DFT results

[r²SCANh] chalcopyrite AgGaSe2 in I-42d: volume = 24.8 Å³/atom; vs expt.: volume = 24.26 Å³/atom (diffraction)
[PBE0] rhombohedral barium lanthanum oxide Ba3La4O9 in R3: volume = 19.6 Å³/atom
[r²SCAN+rVV10] hexagonal indium zinc sulfide in P3m1: volume = 22.7 Å³/atom; vs expt.: ZnIn2S4 (R3m): volume = 22.65 Å³/atom (diffraction)
[r²SCAN+rVV10] CuHg2GaS4 in I-4: volume = 21.7 Å³/atom
[r2SCAN] hexagonal niobium indium boride Nb2InB in P63/mmc: volume = 16.5 Å³/atom
[r²SCANh] orthorhombic lanthanum tantalum oxide LaTa3O9 in Pnma: volume = 12.1 Å³/atom; vs expt.: volume = 12.11 Å³/atom (diffraction)
[r2SCAN] hexagonal intermetallic WRe3 in P-6m2: volume = 15.1 Å³/atom
[r2SCAN] monoclinic Ti6C2O in C2/m: volume = 13.0 Å³/atom